Compound; Symmetry; Case; Functional; Remark; Result; observed
ThCr2Si2-type RbCo2Se2; I4/mmm; (101) surface, 11.0 Å film; r²SCAN; -; net spin moment 0.97 μB per atom; -
Fe3PtNi4; Pmmm; neutral Pt vacancy, 32-atom cell; PBEsol; -; "electronic density of states near the Fermi level (within about 0.4 eV) 0.925 states/eV per atom; spin polarization P close to the Fermi level -45.55 %; net spin magnetic moment per cell 43.84 μB; highest spin magnetic moment among all atomic sites 2.968 μB"; -
NiAlP; F4̄3m; (1 1 0) surface, 15.4 Å film; TASK; -; vacuum work function 4.13 eV; -
Fe₃Al₂Si₃; P1̄; Ta-on-Al substitution (13-fold site), 1 in 8; r²SCAN; doubtful; "unit-cell parameter a 4.635 Å; cell parameter along the b axis 6.296 Å; c-axis lattice parameter 7.371 Å; average distance from the dopant site to its 13 nearest neighbors 2.709 Å; ΔV_atom/V_atom 2.093 %"; -
LaRh₄Hg; F4̄3m; -; BEEF-vdW; -; heat of formation -0.28 eV per atom; -
damiaoite (PtIn₂); -; -; r²SCAN; -; unit-cell parameter a 6.411 Å; a = 6.35 Å (C1 (fluorite or antifluorite type))
BiTeSe4; P-1; sheet, 2 layers; HSE06+D3(BJ); -; vacuum work function 6.03 eV; -
Pd₇InGe₂; I4/mmm; (1 0 0) surface, 4.0 Å film; r²SCAN; -; electronic density of states near the Fermi level (within about 0.2 eV) 0.517 states/eV per atom; -
LiCa2RuO6; P21/c; neutral Ru-on-Li antisite, 40-atom cell, from the pure elements; r²SCAN; -; defect formation energy -1.81 eV; -
Ca3Zn2Ge4; C2/m; -; PET-OMAD-S (machine-learned potential); -; K_0 57 GPa; -
ScRhCoSi2; I-4m2; (100) surface, 5.8 Å film; optPBE-vdW; -; electronic density of states near the Fermi level (within about 0.2 eV) 0.649 states/eV per atom; -
Fe₂Co₃; R3̄m; (0001) surface, 4.0 Å film; PBEsol; -; vacuum work function 4.36 eV; -
Pd4Au3In2; C2/m; -; r²SCAN; -; electronic density of states near the Fermi level (within about 0.4 eV) 0.321 states/eV per atom; -
Cd₂ZnS₃; Pmn2₁; (0 1 0) surface, 12.1 Å film; HSE06; -; calculated E_gap 2.66 eV; -
CaAl₂Te₄; P4/nbm; (1 0 0) surface, 4.0 Å film; GAM; -; CBM depth below vacuum 3.54 eV; -
La₃V₂N₆; I4/mmm; (1 0 1) surface, 11.4 Å film; HSEsol; doubtful: it includes the strain energy of another functional's geometry; γ_surf 1.39 J m-2; -
Sc3CoIn2; P4/mmm; (110) surface, 9.0 Å film; HSE06; doubtful; vacuum work function 3.86 eV; -
RbBr4; P1; I substituting for Br (site 1 of 8), 1 in 24; r²SCAN; -; "unit-cell parameter a 5.795 Å; cell parameter along the b axis 7.517 Å; c-axis lattice parameter 9.222 Å; average distance from the dopant site to its 2 nearest neighbors 2.900 Å; ΔV_atom/V_atom 1.186 %"; -
alpha-ZrNCl; Pmmn; sheet, 2 layers; rVV10; -; ionisation energy 6.62 eV; -
GeSi₇C₇Sn; Cm; neutral Si-on-C antisite (site 2 of 7), 48-atom cell; r²SCAN; -; electronic density of states near the Fermi level (within about 0.4 eV) 0.072 states/eV per atom; -
As₂SSe₂; C2/m; Sb-on-Se substitution (3-fold site), 1 in 12; rVV10; -; "calculated maximum gap around the Fermi energy 0.457 eV; calculated E_gap (HOMO-LUMO) 0.000 eV"; undoped As2SSe2 (amorphous): optical gap = 1.62 eV (298 K, photon energy where absorption coefficient is about 8 cm-1, optical transmission)
SRO (SrRuO₃); C222₁; Pb-on-Sr substitution (10-fold site), 1 in 8; r²SCAN; -; electronic density of states near the Fermi level (within about 0.4 eV) 0.572 states/eV per atom; -
L12 VCo₃; -; -; PBEsol; -; unit-cell parameter a 3.466 Å; a = 3.562 Å (polycrystal, X-ray diffraction)
Zr₂PdSi₂; Immm; (1 0 0) surface, 3.8 Å film; SG4; -; vacuum work function 3.68 eV; -